Calculations on Ba2N (space group #166) with PET-OMAD-S (machine-learned potential) (remark: doubtful: it includes the strain energy of another functional's geometry) yield a formation energy per atom of -0.5 eV atom⁻¹.
With rMS-RPBEl, we obtain for YFeNi4 (space group #216) a cell volume per atom of 13 Å3/atom.
Calculations on Pd3Al (space group I4/mmm) with N12-SX yield a theoretical bandgap energy of 0.0 eV.
Calculations on Ni3Pt5Si4 (space group #5) with LDA (remark: doubtful: it includes the strain energy of another functional's geometry) yield a formation energy per atom of -0.6 eV atom⁻¹.
With GGA-PBEsol, we obtain for HgZn4S3Se2 (space group #44) a bulk elastic modulus of 69 GPa.
Calculations on L21 TiFe2Si with GGA-PBEsol yield a theoretical Eg (direct) of 0.381 eV. As measured, TiFe2Si (full Heusler L2_1, Fm-3m) has a band gap of 0.4 eV (film, 300 K, optical absorption).
With r²SCAN, we obtain for In3AlGaP2As3 (space group Pm) a conduction-band effective mass of 0.08 mₑ.
With GGA-PBEsol, we obtain for MnFe8Ni3 (space group #47) a formation energy per atom of 0.1 eV atom⁻¹.
Calculations on La2PtAs2 (space group #194) (biaxial ε∥ = +3%, (0001) plane) with GGA-PBEsol yield a cell volume per atom of 25 Å3/atom.
With PBEsol+DMFT, we obtain for VBPO (space group P4/nmm) a maximum dynamically screened moment of a d shell in the paramagnetic state of 2.439 μ_B and a largest unscreened (instantaneous) d-shell local moment of 2.650 μ_B.
Calculations on GaAl3P3Sb (space group #160) with r²SCAN yield a conduction-band effective mass of 0.24 mₑ.
Calculations on RbGeBi (space group #186) (+5.4% [1-100]/[0001] shear strain) with PET-OMAD-S (machine-learned potential) yield an energy difference ΔE with respect to the unstrained lattice of 3.308 meV atom⁻¹ and a shearing stress of 0.542 GPa.
Calculations on Rh4Co6NiRu (space group #2) with GGA-PBEsol yield an a of 4.437 Å, a b lattice parameter of 5.175 Å, a lattice constant c of 6.722 Å, a crystallographic density Dx of 10.81 g/cc and a mean nearest-neighbor separation of 2.477 Å.
With GGA-PBEsol, we obtain for Ru3GaC (space group #221) a cell volume per atom of 13 Å3/atom.
With GGA-PBEsol, we obtain for SrRuO3 (space group #186) (pressure: 5 GPa) a cell volume per atom of 13 Å3/atom. When SrRuO3 (Pnma) at ambient pressure is measured, the volume is 12.08 Å³/atom (diffraction).
With AM05, we obtain for monoclinic AlNbO4 (space group C2/m) (-0.8% uniaxial strain along [010]) (remark: doubtful) a conduction-band effective mass of 1.27 mₑ.
With rSCAN, we obtain for MgPtNiIn (space group #216) a N(E) within ~0.2 eV of EF of 0.495 states/eV per atom and an average electron speed at the Fermi level of 6.927 10⁵ m/s.
With PET-OMat-S (machine-learned potential), we obtain for Pt2Ni3Al5 (space group #10) (+1.2% uniaxial deformation along [001]) a cell volume per atom of 13 Å3/atom.
With rev-vdW-DF2, we obtain for TiS3 (space group #11) (+4.5% [010]/[001] shear strain) (remark: doubtful: the gap is so narrow that the bands may be inverted) a conduction-band effective mass of 0.85 mₑ.
Calculations on Ti5Zn2 (space group #12) with PET-OMat-S (machine-learned potential) yield a cell volume per atom of 16 Å3/atom.
Calculations on Bi4STe5 (space group Cm) (+0.75% shear strain between [010] and [001]) with r2SCAN+D3(BJ) yield a mean nearest-neighbor separation of 2.987 Å, a minimum first-shell coordination distance d_min of Te of 3.039 Å and a maximum first-shell Te–neighbour separation r_max of 3.310 Å.
Calculations on Ti4RhCo3 (space group #123) (constrained to the Sc4RhCo3 lattice) with TASK (remark: doubtful) yield a net spin moment of 0.3 μ_B/atom.
Calculations on Co6N (space group P-31m) (no spin) with GGA-PBEsol yield a N(E) within ~0.2 eV of EF of 2.474 states/eV per atom and a ΔE vs. the FM-initialized calculation of 127.5 meV per Co atom.
Calculations on RuFe2AlC (space group P4/mmm) (spins parallel) with GGA-PBEsol yield a net spin moment of 0.6 μ_B/atom.
Calculations on C12H12CrO6 (space group #146) (pressure: 1 GPa) with r2SCAN+rVV10 yield a cell volume per atom of 9 Å3/atom. Experimentally, C12H12CrO6 (R3) at ambient pressure has a volume of 10.30 Å³/atom (293 K, diffraction).
With TASK, we obtain for Cu2HgSiS2Se2 (space group #42) a conduction-band effective mass of 0.20 mₑ.
Calculations on Sc2IrCo (space group #225) with GGA-PBEsol yield a net spin moment of 0.1 μ_B/atom.
With r²SCAN, we obtain for ZrPt2Ni (space group #139) a cell volume per atom of 15 Å3/atom.
With r²SCAN, we obtain for WCoRu3 (space group #8) a cell volume per atom of 13 Å3/atom.
Calculations on ScFeGe (space group #139) (AFM stacking of FM (100) layers) with GGA-PBEsol yield a N(E) within ~0.4 eV of EF of 0.622 states/eV per atom, a maximum spin magnetic moment on a single atom of 0.000 μ_B and a relative energy vs. the run started from ferromagnetic order of 2.70 meV per Fe atom. As measured, ScFeGe (P-62m) has an ordered moment of 0.53 μB (for Fe, at 4 K, by neutron diffraction, on a single crystal).
Calculations on CeLi2In (space group #123) (+1.5% [001]/[100] shear strain) with GGA-PBEsol yield a N(E) within ~0.2 eV of EF of 1.510 states/eV per atom, an average electron speed at the Fermi level of 2.078 10⁵ m/s, an energy difference ΔE with respect to the unstrained lattice of 0.473 meV atom⁻¹ and a shearing stress of 0.487 GPa.
With r²SCAN, we obtain for a 2D sheet of SnS2 (biaxial strain ε∥ = +1%) a mean nearest-neighbor separation of 2.585 Å, a z_max − z_min of the atomic positions of 2.900 Å, a minimum first-shell coordination distance d_min of S of 2.585 Å and a maximum first-shell S–neighbour separation r_max of 2.585 Å.